α-GeTe in R3m, at 3 GPa
functional: PBEsol
elastic stiffness constant C<sub>33</sub>: 84.14 GPa
elastic stiffness constant C<sub>44</sub>: 63.87 GPa
VRH Poisson's ratio: 0.210
polycrystalline longitudinal sound velocity: 4.225 km s⁻¹
v<sub>t</sub> (polycrystal): 2.560 km s⁻¹
θ<sub>D</sub>^el: 289.1 K
experiment: GeTe (R3m) at ambient pressure: longitudinal speed of sound = 2.98 km/s (polycrystal, 300 K, resonant ultrasound), transverse speed of sound = 1.74 km/s (polycrystal, 300 K, resonant ultrasound), Debye temperature = 166 K (calorimetric, from liquid-helium-range heat capacity); GeTe (rhombohedral, R3m) at ambient pressure: Poisson's ratio = 0.25 (ceramic, 300 K, derived from ultrasonic sound velocities)